| formula | symmetry | theory | volume per atom [Å3/atom] | observed |
|---|---|---|---|---|
| Zn3P2S8 | P-4n2, no. 118 | r2SCAN | 21.5 | volume 21.31 Å³/atom (diffraction) |
| tetragonal platinum(II) sulfide | - | vdW-DF2 | 20.8 | volume 18.36 Å³/atom (diffraction) |
| PbPt | P63/mmc, no. 194 | LAK | 24.6 | volume 21.49 Å³/atom (diffraction) |
| Cs3As | P63cm | r²SCANh | 47.8 | volume 46.77 Å³/atom (293 K, diffraction) |
| In2SrAs2 | P63/mmc, no. 194 | revPBE | 30.2 | - |
| trigonal Te | P3121 | r²SCAN+D4 | 34.9 | volume 33.99 Å³/atom (diffraction) |
| Nb3Au | Pm-3n | BLYP | 18.8 | volume 17.66 Å³/atom (diffraction) |
| BiTeCl | P63mc | PBE+D3 | 32.5 | - |
| Fe2Ge3 | P-4c2, no. 116 | LDA | 12.9 | - |
| melilite-type CdSr2Ge2OS6 | - | B3LYP | 25.5 | - |
| L21 MnFe2Si | - | BLYP | 11.4 | volume 10.92 Å³/atom (diffraction) |
| CuPbAsS3 | Pmn21, no. 31 | HSEsol | 22.2 | volume 22.44 Å³/atom (diffraction) |
| Ca2N (dicalcium nitride) | R-3m, no. 166 | HSE06+D3 | 22.6 | volume 24.02 Å³/atom (298 K, diffraction) |
| Ba5(BO3)3F | Pnma | PBEsol | 15.9 | volume 16.12 Å³/atom (293 K, diffraction) |
| IrHo | Pm-3m, no. 221 | OFR2 | 19.1 | volume 19.36 Å³/atom (diffraction) |
| Au2Sc | I4/mmm, no. 139 | vdW-DF-cx | 17.9 | - |
| spinel iron orthogermanate | - | r²SCANh | 10.6 | volume 10.63 Å³/atom (diffraction) |
| LiSrBO3 | P21/c | r²SCANh | 11.6 | volume 11.64 Å³/atom (diffraction) |
| K2Mn(SO4)2·2H2O | P-1, no. 2 | r²SCAN0 | 11.7 | volume 11.94 Å³/atom (diffraction) |
| chalcopyrite silver aluminum telluride | - | PBE | 31.4 | volume 29.31 Å³/atom (diffraction) |
| spinel CdIn2O4 | Fd-3m | r²SCAN+D3 | 13.8 | volume 13.75 Å³/atom (diffraction) |
| Sn3MgCs2Se8 | P212121, no. 19 | r²SCAN+rVV10 | 33.2 | volume 33.29 Å³/atom (293 K, diffraction) |
| Ga2Ru | Fddd, no. 70 | B3LYP | 14.6 | - |
| HgTe (mercury telluride) | F-43m, no. 216 | PBEsol | 34.5 | volume 33.50 Å³/atom (diffraction) |